Simulation summary

formula; symmetry; theory; remark; formation energy from the elements [eV atom⁻¹]; experimental value
LuVS4; I41/amd; PBE; -; -1.2; -
TiWMoNi; F-43m; rSCAN; -; 0.0; -
B11 ZrAg; P4/nmm; LDA; -; -0.2; -
YScInN3; P3m1; PBEsol; -; -1.2; -
Zr3NbC4; Pm-3m; PET-OMAD-S (machine-learned potential); -; -0.9; -
AuCuAl; F-43m; r²SCAN; -; -0.1; -
K2MgZnF6; Fm-3m; PBEsol; -; -2.9; -
RuIr; P-6m2; LDA; -; 0.0; -
NbTaW2; P4/mmm; PBE; doubtful: it includes the strain energy of another functional's geometry; -0.1; -
YScIn2N4; P4mm; LDA; -; -1.1; -
VNbCO; P3m1; PBE; -; -1.1; -
C15 ZrMo2; Fd-3m; WC; -; -0.1; formation enthalpy -17.4 kJ/mol (powder, high-temperature direct synthesis calorimetry)